At the GGA-PBEsol level, trigonal PbSiGe2 in P3m1 shows a mean atomic volume of 26.1 Å3/atom.
According to GGA-PBEsol, hexagonal Li7Mg in P-6m2 (under biaxial strain of +1.6% in the (0001) plane) (remark: doubtful: the k-mesh, or the interpolation on it, may be too coarse) has a mean atomic volume of 20.6 Å3/atom.
At the PBE+D3(BJ) level, defect chalcopyrite mercury thiogallate shows a mean atomic volume of 22.6 Å3/atom. Measurements on it find a volume of 22.21 Å³/atom (diffraction).
At the PBE+D3(BJ) level, trigonal W4S5Se3 in P3m1 shows a mean atomic volume of 18.3 Å3/atom.